DFT results

Pb1 S1 Se1 Sn1 (space group R3m) by r²SCAN (remark: doubtful: the gap is so narrow that the bands may be crossed or inverted) => calculated smallest valence-to-conduction band gap at the same k-point 0.084 eV
anti-NiAs-type niobium mononitride, +3% biaxial strain in the (0001) plane by r²SCAN => V/N 11 Å^3/atom; vs lab value: unstrained NbN (P63/mmc): volume = 10.55 Å³/atom (diffraction)
Ca2 F6 Sr1 (space group P-3m1), -3.6% biaxial strain in the (0001) plane by GGA-PBEsol => V/N 14 Å^3/atom
Br4 Ge1 Pb1 (space group C2/m), on the lattice of PbGeCl4 by GGA-PBEsol (remark: doubtful) => harmonic average of the effective mass of holes over crystal directions 0.885 m_e
BN (space group P63/mmc), started as NiAs type by GW (G0W0 from PBE) => calculated energy band gap 2.0 eV; vs lab value: BN (hexagonal, P63/mmc): band gap = 6.4 eV (approximate)
LMP (space group I-4) by revPBE => maximum spin magnetic moment on a single atom 4.621 Bohr magnetons; vs lab value: LiMnPO4 (olivine, Pnma): ordered moment = 5.2 μB (for Mn, neutron diffraction)
As2 La1 Pd2 (space group P4/mmm) by r²SCAN (remark: without LO-TO splitting) => ω_max(Γ) 200 cm^-1
Heusler TiCo2Sn (space group Fm-3m) by optB88-vdW (remark: doubtful) => N(E) within ~0.2 eV of E_F 0.410 states/eV per atom, spin polarization P close to the Fermi level 39.74 %
Re1 S3 Ta1 Te1 (space group P3m1) by PET-OMat-S (machine-learned potential) (remark: doubtful: it includes the strain energy of another functional's geometry) => formation energy -0.6 eV/atom
tungsten disulphide (space group P-3m1), at 3 GPa by rev-vdW-DF2 => ρ 8.102 g/cm^3, average nearest-neighbor distance 2.420 Å, d_min(W–any atom) 2.420 Å; vs lab value: WS2 (tungstenite, hexagonal, P63/mmc) at ambient pressure: density = 7.5 g/cm³ (283 K)
Cd2 Se1 Te1 (space group P3m1) by GGA-PBEsol => V/N 31 Å^3/atom
HfZr2TaO8 (space group P-4m2), -3% biaxial strain in the (100) plane by GGA-PBEsol => V/N 10 Å^3/atom
C1 Hf1 N1 Ti1 (space group Cm) by PET-MAD-S 1.6 (machine-learned potential) => softest optical mode frequency at q = 0 (negative if unstable) 137.6 cm^-1
Mo1 S6 W1 (space group P4/mmm) by PET-MAD-S 1.6 (machine-learned potential) (remark: without LO-TO splitting) => ω_max(Γ) 465 cm^-1
Ge2 Hf1 Si2 Ti3 (space group Pm), -0.75% biaxial strain in the (001) plane by r²SCAN => V/N 16 Å^3/atom
Mo2 P4 Ta1 W1 (space group Cm), -1% biaxial strain in the (100) plane by SevenNet-0 (machine-learned potential) => strain energy per atom 3.243 meV/atom, mean in-plane stress σ_∥ (positive = tensile) -3.529 GPa